compound; space group; functional; volume [Å3/atom]; experiment
tetragonal MgHgTe₂; P4̄m2; HSE06 hybrid DFT; 34.5; -
6H-cesium manganese trifluoride; -; r2SCAN meta-GGA; 16.9; -
monoclinic Li₂ZnB₂O₅; P2₁; r2SCAN meta-GGA; 8.0; -
HfBe4C3; P-3m1; r²SCAN+rVV10; 8.5; -
tetragonal Ba₂InI₃F₂; I4/mmm; r2SCAN meta-GGA; 34.6; -
hexagonal Nb₃Se₄; P6₃/m; r2SCAN meta-GGA; 22.0; volume = 21.48 Å³/atom (diffraction)
monoclinic Sr₂NiRhO₆; P2₁/c; r2SCAN meta-GGA; 11.9; -
rhombohedral barium zirconium borate (BaZr(BO₃)₂); R3̄c; DFT (PBE); 13.5; BaZr(BO3)2 (R3c): volume = 13.07 Å³/atom (diffraction)
monoclinic CsCO₂F; Cm; PBE0; 21.8; -
tetragonal RbPdAuCl₄; P4/mmm; r2SCAN meta-GGA; 33.1; -
tetragonal bismuth oxide fluoride (BiOF); I4mm; DFT (PBE); 16.3; BiOF (P4/nmm): volume = 14.57 Å³/atom (diffraction)
AgAuSe3; C2/c; r²SCAN+rVV10; 26.1; -
orthorhombic distrontium iridium tetroxide (Sr₂IrO₄); Cmce; r2SCAN meta-GGA; 13.9; Sr2IrO4 (I41/acd): volume = 13.89 Å³/atom (diffraction)
hexagonal LuNbNS; P6₃mc; DFT (PBE); 14.7; -
orthorhombic CsNiPd₄As₃; Cmcm; r2SCAN meta-GGA; 18.8; -
rhombohedral K₅CuSb₂; R3̄m; r²SCAN+rVV10; 34.9; -